Calculated properties

| Compound | Space group | System | Method | Remark | Result | lab value |
|---|---|---|---|---|---|---|
| defect chalcopyrite Al2CdTe4 | I-4 | -3% biaxial strain in the (001) plane | DFT (LDA) | - | atomic volume 29.6 Å³ per atom | - |
| GeO4Sn2Zn | Cm | -2.4% biaxial strain in the (100) plane | HSE06@PBE | - | theoretical energy gap 1.96 eV | - |
| KCs3BrICl2 | P4/mmm | +3% shear strain between [001] and [100] | DFT-PBEsol | - | theoretical energy gap 4.08 eV | - |
| open-framework Si (Si24) | - | -1.2% uniaxial strain along [010] | DFT-PBEsol | - | average electron effective mass 0.31 m0 | unstrained Si (Fd-3m): electron mass 0.26 mₑ (a conductivity mass) |
| CdMg4S5 | R3m | - | BLYP | - | average electron effective mass 0.25 m0 | - |
| MoSeTe3W | P3m1 | -0.5% biaxial strain in the (0001) plane | rev-vdW-DF2 | doubtful | mh* (harmonic average over directions) 1.619 m0 | - |
| GaInS2 | I222 | - | MACE-MPA-0 (machine-learned potential) | - | atomic volume 24.3 Å³ per atom | - |
| ScBiFe2O6 | R3 | -3% biaxial strain in the (0001) plane | DFT (LDA) | - | atomic volume 10.3 Å³ per atom | - |
| AlCo | Cm | - | DFT-r2SCAN | - | total magnetic moment per atom 0.41 μB per atom | - |
| CNb4P3 | Pmmm | at 15 GPa | DFT-PBEsol | - | atomic volume 13.8 Å³ per atom | - |
| CdIn2S4 | Aem2 | - | DFT-PBEsol | - | energy relative to the I-4 ordering 13.65 meV atom⁻¹ | - |
| Al2C4Hf3Nb3 | P3m1 | - | SevenNet-l3i5 (machine-learned potential) | - | elastic stiffness coefficient c44 78.72 GPa; Poisson's ratio (Voigt–Reuss–Hill average) 0.294; longitudinal sound speed in the polycrystalline material 5.716 km s⁻¹; polycrystalline shear wave velocity 3.090 km s⁻¹; elastic-constant Debye temperature TD 421.2 K | - |
| AlBInN3 | Cm | - | PET-OMAD-S+D3(BJ) (machine-learned potential) | - | E_form -0.75 eV/atom | - |
| AgK5Se3 | P-62m | - | HSE06@PBE | - | theoretical energy gap 1.91 eV | - |
| MgO5Zn4 | I-4m2 | -0.75% uniaxial strain along [001] | DFT-r2SCAN | - | lattice constant a 3.238 Å; cell length c 22.57 Å; ρ 5.133 g/cm³; nearest-neighbor distance averaged over all atoms 1.971 Å; shortest bond length from O to its first coordination sphere 1.959 Å; maximum distance from O to its first-shell neighbors 1.979 Å | - |
| InN2Y | R-3m | - | PET-OMAD-S (machine-learned potential) | - | E_form -0.88 eV/atom | - |
| ε-FeSi | - | -1% uniaxial strain along [001] | SevenNet-0 (machine-learned potential) | - | atomic volume 11.0 Å³ per atom | - |
| CaIrOS2 | Cmcm | - | MACE-MPA-0+D3(BJ) (machine-learned potential) | - | atomic volume 16.0 Å³ per atom | - |
| BaS2 | I4/mmm | - | DFT-r2SCAN | - | lowest optical phonon frequency at Γ (imaginary shown as negative) 65.44 cm^-1 | - |
| CdCo2Al2O7 | C2/c | - | DFT-r2SCAN | - | largest local magnetic moment (spin contribution) 2.970 μB | - |
| AgAu2Sn | P-6m2 | - | DFT-r2SCAN | - | average DOS within approximately ±0.2 eV of the Fermi level 0.489 states/eV per atom; average band velocity magnitude at EF 7.986 10⁵ m/s | - |
| TaNbP2 | Imm2 | - | PET-MAD-S 1.6 (machine-learned potential) | - | bulk modulus K 170 GPa | - |
| In2NP | P-4m2 | - | DFT-PBE | - | E_form 0.08 eV/atom | - |
| alpha-N4Si3 | - | -1.6% uniaxial strain along [11-20] | DFT-PBE | - | atomic volume 10.6 Å³ per atom | unstrained N4Si3 (P31c): volume 10.49 Å³/atom (diffraction) |
| FeSi-type RuSi | P2_13 | - | DFT (LDA) | - | bulk modulus K 237 GPa | - |
| MgO3Si | R32 | -2.4% uniaxial strain along [1-100] | HSE06@PBE | - | theoretical energy gap 6.90 eV | unstrained MgO3Si (enstatite, Pbca): band gap 8.8 eV (300 K, normal-incidence specular reflectance) |
| CoNi3Si2 | Pmc2_1 | +1.5% shear strain between [100] and [010] | DFT (LDA) | - | average DOS within approximately ±0.4 eV of the Fermi level 0.492 states/eV per atom; total energy per atom referenced to zero strain 0.692 meV atom⁻¹; shearing stress 1.442 GPa | - |
| CoNi4Si10 | R-3m | +2% uniaxial strain along [0001] | DFT-PBEsol | - | average strain perpendicular to the loading direction -0.481 % | - |
| La2FeAlO6 | R-3 | -1.5% biaxial strain in the (0001) plane | DFT-PBEsol | - | strain perpendicular to the (0001) plane 1.139 % | - |
| Au2Be | I4/mmm | - | DFT-PBEsol | - | atomic volume 14.0 Å³ per atom | - |
| N2SnZn | Ima2 | - | DFT-PBE | - | atomic volume 14.0 Å³ per atom | - |
| Al2GaInO6 | Cm | +1% uniaxial strain along [100] | DFT-PBE | - | maximum distance from O to its first-shell neighbors 1.987 Å; average strain perpendicular to the loading direction -0.325 % | - |